Computed values

Q: What does MS-PBEl give for a (010)-oriented slab of BeZnS2 (about 12 Å thick ({10-10} on the underlying hexagonal axes), with Te for the outermost S)?
A: The VBM depth below vacuum is 4.3 eV.

Q: What does r2SCAN+rVV10 give for Ca3Ag2AuPSb2 (Amm2) (remark: doubtful: it includes the strain energy of another functional's geometry)?
A: The alloy formation enthalpy from the P-62m parent compounds Ca3Ag3PSb2 and Ca3Au3PSb2 is -1.859 meV atom⁻¹.

Task: estimate the HSEsol result for Cu_Mn in Sr2MnTe2F2 (P-4m2, No. 115) (1 in 4).
Answer: calculated largest Eg near the Fermi energy 1.997 eV, calculated energy gap between occupied and unoccupied states 0.000 eV, net spin magnetization integrated over the cell 4 μB and largest single-site spin moment (m_max) 4.505 μB

Q: What does r2SCAN give for Rh8In (I4/mmm, No. 139)?
A: The enthalpy of formation is 0.0 eV per atom.

Task: estimate the PET-OMat-S (machine-learned potential) result for Cu_Ag (site 3 of 3) in AuAg5In2 (Pbam, No. 55) (1 in 20).
Answer: substitution energy E_sub 0.3 eV

Task: estimate the HISS result for Ag_Cu in Pt2CuAl (Pmmm, No. 47) (1 in 8).
Answer: electronic DOS in a window of about ±0.4 eV centered on the Fermi energy 0.183 states/eV per atom

Q: What does HSE06 give for Mn substituting for Cu in Ta2CuAl5 (P4/mmm) (1 in 4)?
A: The electronic DOS in a window of about ±0.4 eV centered on the Fermi energy is 0.354 states/eV per atom, the DOS spin polarization near EF is 6.05 %, the net spin magnetization integrated over the cell is 4.279 μB and the largest single-site spin moment (m_max) is 4.141 μB.

Task: estimate the MS1 result for Ta_W in WGe2 (tungsten digermanide) (I4/mmm, No. 139) (1 in 9).
Answer: electronic DOS in a window of about ±0.4 eV centered on the Fermi energy 0.282 states/eV per atom

Q: What does HSE06 give for Ni3Fe (P4/nmm)?
A: The magnetic moment per atom is 1.3 μB per atom.
Measurements on Ni3Fe (Pm-3m) find a saturation moment per atom of 1.183 μB (magnetic induction).

Task: estimate the PBEsol result for a (11-20)-oriented slab of RbBS2 (about 8 Å thick, with Cs for the outermost Rb).
Answer: VBM depth below vacuum 3.9 eV

Q: What does r2SCAN+D4 give for the (010) surface of Ga3Al2N2P3 (Cm) (3.6 Å film)?
A: The electron affinity χ is 3.3 eV.

Q: What does HSE06 give for a (11-20)-oriented Sc4Pt3Ga surface (R-3m, No. 166) (9.3 Å film) (remark: doubtful: it includes the strain energy of another functional's geometry)?
A: The surface formation energy is 1.2 J m⁻².

Q: What does SevenNet-0+D3(BJ) (machine-learned potential) give for Ti2GeO6 (P4_2/mnm, No. 136)?
A: The enthalpy of formation is -2.6 eV per atom.

Q: What does PBEsol give for Fe7Co (P4/mmm, No. 123)?
A: The magnetic moment per atom is 2.2 μB per atom.

Q: What does PBEsol give for PdAuSn (I4mm, No. 107)?
A: The softest optical mode frequency at q = 0 (negative if unstable) is 95.56 cm^-1.

Q: What does r2SCAN give for the (010) surface of TaPd2 (Immm) (7.7 Å film)?
A: The electron work function is 4.5 eV.

Task: estimate the PBEsol result for Co5Al (P-62m, No. 189).
Answer: unit cell dimension a 4.299 angstrom, cell parameter along the c axis 4.028 angstrom, crystal density 8.286 g/cm³, average nearest-neighbor distance 2.465 angstrom and closest atom–atom distance 2.460 angstrom

Q: What does PBEsol give for the (100) surface of Rb5Cl4I (I4/mmm) (9.6 Å film)?
A: The surface formation energy is 0.2 J m⁻².

Q: What does PBEsol give for a (1 1 0)-oriented Zr8C3N2 surface (C2/m, No. 12) (16.7 Å film)?
A: The electron work function is 3.2 eV.

Task: estimate the HSE06 result for Tl4ZrS4 (C2/m, No. 12).
Answer: calculated largest Eg near the Fermi energy 1.821 eV and calculated energy gap between occupied and unoccupied states 1.821 eV

Task: estimate the PBEsol result for Li_Ga (9-fold site) in Nb5Ga4 (P6_3/mcm, No. 193) (1 in 16).
Answer: substitution energy E_sub 2.3 eV

Q: What does HSE06 give for Nb4AlGeC2 (P-6m2, No. 187)?
A: The electronic DOS in a window of about ±0.2 eV centered on the Fermi energy is 0.264 states/eV per atom.

Task: estimate the HSE06 result for a (1 1 0)-oriented NbMnIrAl surface (F-43m, No. 216) (4.3 Å film).
Answer: electronic DOS in a window of about ±0.2 eV centered on the Fermi energy 0.363 states/eV per atom, DOS spin polarization near EF 44.74 % and largest single-site spin moment (m_max) 3.825 μB

Task: estimate the BEEF-vdW result for the (0 1 0) surface plane of ZnTe (zinc telluride) (Pmmn, No. 59) (13.2 Å film).
Answer: surface formation energy 0.1 J m⁻²
In the lab, ZnTe (F-43m) shows a surface energy of 0.56 J/m² ((110) face, fracture energy, fracture experiments).

Q: What does r2SCAN+SOC give for the (110) surface of Pd2AuBi (Fm-3m) (9.3 Å film)?
A: The surface formation energy is 0.7 J m⁻².

Task: estimate the PBEsol result for a (1 1 0)-oriented Sc4CoNi3 surface (P4/mmm, No. 123) (11.0 Å film).
Answer: surface formation energy 1.6 J m⁻²

Task: estimate the HSE06 result for a (1 0 1)-oriented Mn2Co4Ga2C surface (I4/mmm, No. 139) (16.8 Å film) (remark: doubtful: the cells may be in different spin or electronic states, so their differences needn't come from the stated change).
Answer: magnetic moment per atom 1.3 μB per atom

Q: What does HISS give for the (001) surface of MnCoPt2Ni2 (P2/m) (6.3 Å film)?
A: The calculated energy band gap is 0.0 eV.

Q: What does r2SCAN+D4 give for the (100) surface of Cd2ZnTe3 (C2) (20.2 Å film)?
A: The electron affinity χ is 3.8 eV.

Q: What does CAM-B3LYP give for neutral V_Te in HgGa2Se3Te (P1, No. 1) (35-atom cell)?
A: The calculated largest Eg near the Fermi energy is 4.273 eV and the calculated energy gap between occupied and unoccupied states is 4.273 eV.

Task: estimate the r2SCAN result for neutral Ni_Cr in Ag2NiCr2Se6 (C2/m, No. 12) (33-atom cell).
Answer: electronic DOS in a window of about ±0.4 eV centered on the Fermi energy 0.286 states/eV per atom, DOS spin polarization near EF -18.40 %, net spin magnetization integrated over the cell 1.802 μB and largest single-site spin moment (m_max) 2.993 μB

Task: estimate the HSE06 result for a neutral Ru vacancy in RuRh3 (Pm-3m) (32-atom cell).
Answer: electronic DOS in a window of about ±0.4 eV centered on the Fermi energy 0.865 states/eV per atom